Calculated properties

| crystal | space group | functional | remark | result | expt. |
|---|---|---|---|---|---|
| HgZn6S6Se | R3m | r²SCAN | - | lattice constant a 3.881 Å; lattice constant c 67.09 Å; density 4.920 g/cm³; mean distance to the nearest neighbour 2.347 Å | - |
| FeC2N2S2 | C2/m | r2SCAN+rVV10 | not the ground state | lattice constant a 10.55 Å; lattice constant b 3.687 Å; lattice constant c 6.110 Å; density 2.482 g/cm³; mean distance to the nearest neighbour 1.422 Å; β of the conventional cell 104.3 ° | a = 10.63, b = 3.742, c = 6.168 Å (10 K, neutron powder diffraction, on the paper's own axes) |